formula, space group, system, theory, remark, result, experimental value
PbCrF6, R-3, -, GGA-PBEsol, doubtful, largest single-site spin moment (m_max) 1.621 μ_B, -
LiNbO3-type FeTiO3, -, -, TPSS, -, largest single-site spin moment (m_max) 3.461 μ_B, "FeTiO3 (ilmenite, R-3): ordered moment = 4 μB (for Fe)"
NiV6Si, Pm-3, -, WC, doubtful: the smearing may have much effect on the result, largest single-site spin moment (m_max) 0.000 μ_B, -
C4H12Br4CuN2, C2/c, at 12 GPa, r²SCAN+D3(BJ), -, largest single-site spin moment (m_max) 0.465 μ_B, -
CrRbI3, C2/m, spins alternating (001) planes, HLE16, -, largest single-site spin moment (m_max) 4.113 μ_B, -
MnCuO2, P-1, -, HSEsol, -, largest single-site spin moment (m_max) 3.751 μ_B, "ordered moment = 3.03 μB (triclinic low-temperature crednerite (C-1 setting), for Mn, 4 K, neutron powder diffraction)"
Ho2CN2O2, P-3m1, at 5 GPa, CAM-B3LYP, -, largest single-site spin moment (m_max) 3.933 μ_B, -
trirutile Ta2CuO6, -, -1.5% uniaxial strain along [110], r²SCAN, -, largest single-site spin moment (m_max) 0.735 μ_B; E_strain 0.110 meV/atom; uniaxial tensile stress (negative in compression) 1.137 GPa, -